DFT results

- FeMnB$_8$ in P2/m: SevenNet-l3i5 (machine-learned potential) atomic volume 7.3 Å^3/atom
- Gd$_3$PtAu$_6$B$_2$ in R$\bar{3}$m: PBE+U atomic volume 18.6 Å^3/atom
- ZrGeO4 in I-4m2, +1.5% biaxial strain in the (110) plane: rigid-ion Morse (force field) (remark: doubtful: it relaxed to a cell whose proportions differ from the given one's by over 8%) atomic volume 12.5 Å^3/atom [experimental value: unstrained ZrGeO4 (I41/a): volume = 10.41 Å³/atom (diffraction)]
- tin(IV) fluoride in I4/mmm: DFT-LDA atomic volume 12.2 Å^3/atom [experimental value: volume = 13.01 Å³/atom (diffraction)]
- BaSr2Nb3O9 in P4/mmm: PET-OMat-S (machine-learned potential) atomic volume 13.9 Å^3/atom
- Ba$_2$Ge$_2$O$_5$S in Pmm2: MACE-MPA-0 (machine-learned potential) atomic volume 16.2 Å^3/atom
- ordered InSe$_{0.5}$S$_{0.5}$ in P3m1, ordering with P3m1 symmetry, 33% of pairs unlike: PET-OMat-S+D3(BJ) (machine-learned potential) atomic volume 27.7 Å^3/atom
- HfSSe in P3m1, +2% uniaxial strain parallel to [11$\bar{2}$0]: PBE+D3(BJ) atomic volume 23.1 Å^3/atom